Calculated properties

formula  space group  system  theory  maximum atom-resolved spin moment [μ_B]  experiment
Gd5Se2O10Br3  C2/m  Sb_Se, 1-in-4 replacement  PBEsol  6.862  -
Na2Mn3Cl8  R-3m  -  PBEsol  4.329  -
matlockite-type CeOCl  -  -  PBEsol+U  0.986  -
trirutile NiTa2O6  -  -  r2SCAN-L  1.623  ordered moment 1.6 μB (for Ni, 1.5 K, neutron powder diffraction)